[r²SCAN+rVV10] 2H-TaS2, sheet, 4-layer stack: calculated band gap = 0.00 eV
[PBE+D3(BJ)] trigonal ZnCdS2(11-20) in P3m1, film thickness 3.9 Å: calculated band gap = 2.72 eV
[HSEsol] orthorhombic PdCdO2 in Pmna: calculated band gap = 2.23 eV
[PBEsol] orthorhombic GaIn3PAs3 in Pmm2: calculated band gap = 0.00 eV
[PBE] hexagonal GaP: calculated band gap = 1.29 eV; vs measured: GaP (P63mc): band gap 2.19 eV (nanostructure, film, 10 K, photoluminescence excitation)
[r²SCAN+D3(BJ)] rhombohedral BiSbI6 in R3, sheet, 2-layer stack: calculated band gap = 2.49 eV
[HSE06@PBE] CuPt-ordered AlGaAs2(11-20) in R3m, film thickness 12.2 Å: calculated band gap = 1.60 eV
[vdW-DF2] alpha-MoO3, sheet, thickness 1 layer: calculated band gap = 1.58 eV; vs measured: bulk MoO3 (Pnma): optical gap 3.0 eV (optical absorption)